Simulation summary

According to PET-OMat-S (machine-learned potential), HfZrN2 [P-6m2] has an elastic constant C44 of 113.8 GPa, a Poisson's ratio (Hill average) of 0.252, a longitudinal speed of sound in a polycrystal of 6.406 km/s, a transverse speed of sound in a polycrystal of 3.686 km/s and an elastic Debye temperature of 533.3 K.
At the PET-OMat-S (machine-learned potential) level, tetragonal ruthenium nickel silicide Ru2Ni3Si10 [I4/mmm] shows an elastic constant C44 of 52.69 GPa, a Poisson's ratio (Hill average) of 0.395, a longitudinal speed of sound in a polycrystal of 6.316 km/s, a transverse speed of sound in a polycrystal of 2.637 km/s and an elastic Debye temperature of 367.6 K.
At the DFT-PBE level, rocksalt zirconium carbide shows an elastic constant C44 of 155.7 GPa, a Poisson's ratio (Hill average) of 0.210, a longitudinal speed of sound in a polycrystal of 8.255 km/s, a transverse speed of sound in a polycrystal of 5.001 km/s and an elastic Debye temperature of 700.2 K. In the lab, it shows a C44 of 159.3 GPa (single crystal, 298 K, carbon-deficient, ZrC0.89 to ZrC0.94), a Poisson's ratio of 0.2 (face-centred cubic), a longitudinal speed of sound of 8.24 km/s (298 K) and a Debye temperature of 699 K (experimental value quoted from Chang).
According to DFT-r2SCAN, Ni7Au [Fm-3m] (on the lattice of CuNi7) has an elastic constant C44 of 153.5 GPa, a largest spin moment on one atom of 0.829 μB, a Poisson's ratio (Hill average) of 0.333, a longitudinal speed of sound in a polycrystal of 6.151 km/s, a transverse speed of sound in a polycrystal of 3.079 km/s and an elastic Debye temperature of 468.0 K.
At the MACE-MPA-0 (machine-learned potential) level, hexagonal palladium bismuth antimonide Pd4Bi3Sb [P-6m2] shows an elastic constant C44 of 33.38 GPa, a Poisson's ratio (Hill average) of 0.371, a longitudinal speed of sound in a polycrystal of 3.304 km/s, a transverse speed of sound in a polycrystal of 1.496 km/s and an elastic Debye temperature of 177.4 K.
According to PET-OMat-S (machine-learned potential), rhombohedral hafnium zirconium vanadium oxide Hf2ZrV2O10 [R3m] has an elastic constant C44 of 169.7 GPa, a Poisson's ratio (Hill average) of 0.301, a longitudinal speed of sound in a polycrystal of 7.167 km/s, a transverse speed of sound in a polycrystal of 3.822 km/s and an elastic Debye temperature of 583.9 K.
According to SevenNet-0 (machine-learned potential), hexagonal Na2Se (sodium selenide) [P63/mmc] (keeping the Na2S lattice) has an elastic constant C44 of 17.31 GPa.
At the PET-MAD-S 1.6 (machine-learned potential) level, Al5InN6 [P4/mmm] shows an elastic constant C44 of 232.1 GPa, a Poisson's ratio (Hill average) of 0.219, a longitudinal speed of sound in a polycrystal of 9.590 km/s, a transverse speed of sound in a polycrystal of 5.754 km/s and an elastic Debye temperature of 905.9 K.
At the PET-MAD-S 1.6 (machine-learned potential) level, CsY2CAs [P4mm] shows an elastic constant C44 of 7.01 GPa.
At the DFT-PBEsol level, rocksalt hafnium nitride [Fm-3m] shows an elastic constant C44 of 123.2 GPa, a Poisson's ratio (Hill average) of 0.257, a longitudinal speed of sound in a polycrystal of 6.073 km/s, a transverse speed of sound in a polycrystal of 3.473 km/s and an elastic Debye temperature of 511.7 K. Measurements on HfN (Fm-3m) find a C44 of 150 GPa (rock salt), a Poisson's ratio of 0.28 (sound velocity) and a Debye temperature of 291 K (NaCl type, 298 K, diffraction, X-ray Debye-Waller factors).
At the PET-OMat-S (machine-learned potential) level, rhombohedral Eu2STe [R-3m] shows an elastic constant C44 of 38.58 GPa, a Poisson's ratio (Hill average) of 0.221, a longitudinal speed of sound in a polycrystal of 3.524 km/s, a transverse speed of sound in a polycrystal of 2.108 km/s and an elastic Debye temperature of 223.8 K.
At the PET-OMat-S (machine-learned potential) level, rhombohedral Al5B2N7 [R3m] shows an elastic constant C44 of 106.1 GPa, a Poisson's ratio (Hill average) of 0.296, a Vickers hardness (empirical estimate) of 15.18 GPa, a longitudinal speed of sound in a polycrystal of 10.38 km/s, a transverse speed of sound in a polycrystal of 5.580 km/s and an elastic Debye temperature of 880.4 K.
At the PET-OMat-S (machine-learned potential) level, tetragonal lanthanum gold antimonide LaAuSb2 [P4/nmm] shows an elastic constant C44 of 33.75 GPa, a Poisson's ratio (Hill average) of 0.297, a longitudinal speed of sound in a polycrystal of 3.304 km/s, a transverse speed of sound in a polycrystal of 1.776 km/s and an elastic Debye temperature of 198.1 K.
According to PET-MAD-S 1.6 (machine-learned potential), tetragonal potassium silver bismuth antimonide K2AgBiSb2 [P-4m2] (remark: doubtful: it relaxed to a cell whose proportions differ from the given one's by over 8%) has an elastic constant C44 of 7.67 GPa, a Poisson's ratio (Hill average) of 0.335, a longitudinal speed of sound in a polycrystal of 2.484 km/s, a transverse speed of sound in a polycrystal of 1.238 km/s and an elastic Debye temperature of 126.5 K.
According to PET-OMat-S (machine-learned potential), hexagonal Co2Ni2SiGe [P-6m2] has an elastic constant C44 of 61.43 GPa.
According to MACE-MPA-0 (machine-learned potential), trigonal InBNAs [P3m1] has an elastic constant C44 of 16.28 GPa, a Poisson's ratio (Hill average) of 0.340, a longitudinal speed of sound in a polycrystal of 4.354 km/s, a transverse speed of sound in a polycrystal of 2.144 km/s and an elastic Debye temperature of 286.9 K.
At the MACE-MPA-0 (machine-learned potential) level, rhombohedral CSi5N8 [R-3m] shows an elastic constant C44 of 137.8 GPa, a Poisson's ratio (Hill average) of 0.262, a Vickers hardness (empirical estimate) of 25.14 GPa, a longitudinal speed of sound in a polycrystal of 11.67 km/s, a transverse speed of sound in a polycrystal of 6.622 km/s and an elastic Debye temperature of 1084 K.
According to MACE-MPA-0 (machine-learned potential), tetragonal Ti-Mn-Fe compound Ti2MnFe [P4/mmm] has an elastic constant C44 of 66.31 GPa, a Poisson's ratio (Hill average) of 0.297, a longitudinal speed of sound in a polycrystal of 6.622 km/s, a transverse speed of sound in a polycrystal of 3.559 km/s and an elastic Debye temperature of 503.0 K.
At the MACE-MPA-0 (machine-learned potential) level, Ba2AsNbO6 [P4/mmm] shows an elastic constant C44 of 59.22 GPa.
At the MACE-MPA-0 (machine-learned potential) level, rhombohedral yttrium scandium gallium oxide Y2ScGaO6 [R3] shows an elastic constant C44 of 59.86 GPa, a Poisson's ratio (Hill average) of 0.323, a longitudinal speed of sound in a polycrystal of 6.920 km/s, a transverse speed of sound in a polycrystal of 3.536 km/s and an elastic Debye temperature of 502.1 K.
At the DFT-PBEsol level, cubic Cu-Hf compound CuHf [Pm-3m] shows an elastic constant C44 of 46.58 GPa, a largest spin moment on one atom of 0.169 μB, a Poisson's ratio (Hill average) of 0.405, a longitudinal speed of sound in a polycrystal of 3.778 km/s, a transverse speed of sound in a polycrystal of 1.509 km/s and an elastic Debye temperature of 200.7 K.
At the PET-MAD-S 1.6+D3(BJ) (machine-learned potential) level, BaSr3F8 [R-3m] shows an elastic constant C44 of 33.44 GPa.
At the PET-OMAD-S (machine-learned potential) level, TaNb3N4 [P-6m2] shows an elastic constant C44 of 183.4 GPa, a Poisson's ratio (Hill average) of 0.239, a longitudinal speed of sound in a polycrystal of 7.434 km/s, a transverse speed of sound in a polycrystal of 4.354 km/s and an elastic Debye temperature of 653.0 K.
At the PET-OMAD-S (machine-learned potential) level, rhombohedral hafnium tungsten titanium carbide HfWTi3C5 [R3m] shows an elastic constant C44 of 191.2 GPa.